Calculated properties

[HSE06 hybrid DFT] stannite-type Cu₂CdSiTe₄, +1% biaxial strain in the (001) plane: calculated lowest direct bandgap = 1.213 eV, ΔE vs. the undeformed cell = 1.111 meV/atom, direction-averaged in-plane stress σ_ip (positive for tension) = 0.621 GPa
[PBEsol0] SnGeS4 (space group P-42c), on the lattice of SnGeSe4: calculated bandgap = 2.83 eV
[HSE06 hybrid DFT] Ag₂CdGeSe₂Te₂ (space group C2), +1% uniaxial strain along [010], other dimensions held: calculated lowest direct bandgap = 0.710 eV
[MACE-MPA-0 (machine-learned potential)] Ba₂LaRuO₆ (space group R-3) (remark: not the ground state): mean atomic volume = 16.1 A^3/atom; vs experimental value: Ba2LaRuO6 (P-1): volume = 15.59 Å³/atom (diffraction)
[PET-MAD-S 1.6 (machine-learned potential)] Rh₂CdGa₃ (space group Fmmm): Hill shear modulus = 52.22 GPa, Hill-averaged Young's modulus = 135.7 GPa, isotropic Poisson ratio (VRH) = 0.299, polycrystalline longitudinal elastic wave velocity v_l = 4.707 km s⁻¹, S-wave velocity of the polycrystalline material = 2.520 km s⁻¹, elastic-constant Debye temperature T_D = 321.2 K
[vdW-DF-cx] SrPbMo₂O₈ (space group I-4) (remark: doubtful: it includes the strain energy of another functional's geometry): E_f = -2.38 eV atom⁻¹
[MEAM (force field)] L12 FePt₃, +3% uniaxial strain along [110] (remark: not the ground state; without LO-TO splitting): highest-frequency Γ mode without LO–TO splitting = 216 cm^-1
[DFT (PBEsol)] Zn2SnO4 (space group Cmmm): mean atomic volume = 11.7 A^3/atom
[QSGW] YGaO₂Se (space group P4mm): calculated bandgap = 3.42 eV
[DFT-LDA] VGeP (space group I4mm): density of states within about 0.2 eV of the Fermi energy = 0.457 states/eV per atom, mean Fermi velocity ⟨v_F⟩ = 3.302 10⁵ m/s
[MACE-MPA-0+D3(BJ) (machine-learned potential)] Ga₂PSb (space group R3m): mean atomic volume = 24.2 A^3/atom
[HISS] BaRh2Sb2 (space group I4/mmm): bulk modulus = 72 GPa
[r2SCAN meta-GGA] Ca₃Al₄Sn₂ (space group P-62m) (remark: doubtful): density of states within about 0.2 eV of the Fermi energy = 0.293 states/eV per atom
[revTPSS] Sc2Se3 (space group R-3c): mean atomic volume = 24.2 A^3/atom
[r2SCAN meta-GGA] Ti2Rh4Ni2B (space group I4/mmm): mean atomic volume = 12.6 A^3/atom
[HSE06 hybrid DFT] Sn₂In₂Te₅ (space group Cm): E_f = -0.27 eV atom⁻¹
[optB88-vdW] SnC (space group P3m1), +0.8% biaxial strain in the (0001) plane (remark: doubtful: the pseudopotential, basis or grid may have caused an error): calculated lowest direct bandgap = 1.561 eV
[PET-OMat-S (machine-learned potential)] Ba₂MnO₃ (space group Immm), on the lattice of Sr2MnO3 (remark: without LO-TO splitting): highest-frequency Γ mode without LO–TO splitting = 539 cm^-1
[r2SCAN+SOC] TaWRe2P4 (space group Fmm2): E_f = -0.40 eV atom⁻¹
[r2SCAN+D3(BJ)] O1-NiO2 (space group P-3m1), +4.5% shear strain between [11-20] and [0001]: calculated lowest direct bandgap = 1.506 eV
[PET-OMat-S (machine-learned potential)] LaSH (space group P6₃/mmc): Hill shear modulus = 50.50 GPa, Hill-averaged Young's modulus = 124.7 GPa, single-crystal elastic constant C11 = 158.7 GPa, single-crystal elastic constant C12 = 50.19 GPa, single-crystal elastic constant C13 = 45.44 GPa, single-crystal elastic constant C33 = 115.2 GPa
[DFT (PBEsol)] MgZn₃Se₄ (space group P-43m): direction-averaged hole mass m_h (harmonic mean) = 0.275 m0, Hill shear modulus = 23.85 GPa, Hill-averaged Young's modulus = 63.25 GPa, single-crystal elastic constant C11 = 80.29 GPa, single-crystal elastic constant C12 = 50.71 GPa
[MACE-MPA-0 (machine-learned potential)] BaMn₂Bi₂ (space group I4/mmm), at 1 GPa: lowest optical phonon frequency at Γ (imaginary shown as negative) = 44.49 cm^-1
[r2SCAN meta-GGA] Rb2ThAu2S4 (space group C2/m) (remark: doubtful): static dielectric constant = 12.7